Computed values

YAlO3 (R32) was studied in rSCAN (remark: doubtful), where its harmonic mean of the directional hole effective masses equals 1.701 m_0.
BaSc2B2O7 (R32) was studied in hybrid DFT (HSE06), where its calculated bandgap energy equals 5.77 eV.
Within DFT-PBEsol, a (10-10) slab of 4H-SiC (8.0 Å film with H-terminated surfaces) (remark: doubtful: it includes the strain energy of another functional's geometry) is found to have a γ (relative to bulk and molecular H2) of -0.020 J/m2.
Within DFT (r2SCAN), CdZnTe2 (P3m1) is found to have a volume of 31.8 A^3/atom.
A 2D sheet of Bi3SbS2TeSe3 (Cm) (number of layers: 2) was studied in r2SCAN+D4 (remark: doubtful), where its conduction band minimum below the vacuum level equals 5.54 eV.
Within DFT-PBE, a (10-11) slab of Sn4P3 (R-3m) (10.4 Å slab) is found to have a vacuum work function of 4.51 eV.
LiTi3Se6 (P-3m1) was studied in rev-vdW-DF2, where its near-Fermi-level density of states (DOS, window half-width ≈ 0.4 eV) equals 0.416 states/eV per atom.
A (100) slab of BaCdSbF (P4/nmm) (4.6 Å slab) was studied in DFT-PBE, where its mean NN distance equals 2.689 Å, its slab thickness between the outermost nuclei equals 3.362 Å and its closest atom–atom distance equals 2.540 Å.
Within MACE-MPA-0 (machine-learned potential), YSc3Si6N8O6 (Cm) is found to have a volume of 11.6 A^3/atom.
Within PBE+D3(BJ), Sn substituting for Al (site 3 of 4) in Al4TeSeS2 (P3m1) (1 in 16) is found to have an a-axis length of 3.749 Å, a lattice parameter c of 16.13 Å, an average nearest-neighbor distance at the 4-coordinate dopant site of 2.605 Å and a relative variation of the volume per atom of 0.937 %.
A (11-20) slab of Mg2SSe (P3m1) (10.4 Å slab) was studied in HSE06@PBE, where its conduction band minimum below the vacuum level equals 3.02 eV.
NiRu3 (Pm-3m) was studied in PET-OMat-S (machine-learned potential), where its Voigt–Reuss–Hill shear modulus equals 141.7 GPa, its Young's modulus (Voigt–Reuss–Hill average) equals 361.5 GPa, its highest zone-center phonon frequency of the computed cell equals 198.1 cm^-1, its mixing energy relative to Ni and Ru in the Fm-3m structure equals 102.6 meV atom⁻¹, its Hill-averaged Poisson ratio equals 0.276 and its polycrystalline longitudinal sound velocity equals 6.323 km s⁻¹.
Within HSEsol, a sheet of 3R-MoSSe (R3m) (2 layers) is found to have a calculated smallest direct gap of 1.723 eV.
PbCd2Sn2S5 (I4/mmm) was studied in DFT-PBEsol, where its ΔH_f equals -0.53 eV per atom.
A neutral Al interstitial in Mg2AlIn (P2/m) (supercell of 32 atoms) was studied in DFT-PBE, where its near-Fermi-level density of states (DOS, window half-width ≈ 0.4 eV) equals 0.393 states/eV per atom.
Within DFT-PBEsol, Al at the Zn position in Cd3ZnS3Se (Ima2) (sublattice concentration 1/4) is found to have an a-axis length of 8.182 Å, a cell length b of 8.203 Å, a lattice parameter c of 11.58 Å, an average nearest-neighbor distance at the 4-coordinate dopant site of 2.332 Å and a relative variation of the volume per atom of 1.169 %.
Measurements on Sb2Se3 (orthorhombic, Pbnm setting, Pnma) find an ionisation energy of 5.13 eV ((100) face, XPS valence band edge and secondary electron cut-off). A 2D sheet of rhombohedral Sb2Se3 (number of layers: 3) was studied in r2SCAN+rVV10, where its IP equals 5.17 eV.
A (010) slab of Sn2GeSiO8 (Cmm2) (9.6 Å slab) was studied in HSE06@PBE, where its calculated bandgap energy equals 2.46 eV.
A 2D sheet of Ga2TeSe (R3m) (1 layer thick) was studied in PET-OMat-S+D3(BJ) (machine-learned potential), where its cleavage energy E_cl equals 0.31 J/m2.
TiSnSe4 (P2/m) was studied in DFT (r2SCAN), where its near-Fermi-level density of states (DOS, window half-width ≈ 0.2 eV) equals 0.237 states/eV per atom.
Within DFT-PBE, a 2D sheet of WSSe (R3m) (1 layer thick) (remark: doubtful) is found to have an IP of 5.75 eV.
Within DFT (LDA), a (100) slab of Zn5S4Te (I-4m2) (3.9 Å slab) (remark: doubtful: it includes the strain energy of another functional's geometry) is found to have a γ_surf of 0.47 J/m2.
Within revPBE, a (11-20) slab of GaAlPSb (R3m) (4.1 Å slab) (remark: doubtful: it includes the strain energy of another functional's geometry) is found to have a γ_surf of 0.31 J/m2.
BaMgC2O6 (R-3m) was studied in HSE06@PBE, where its calculated bandgap energy equals 6.17 eV.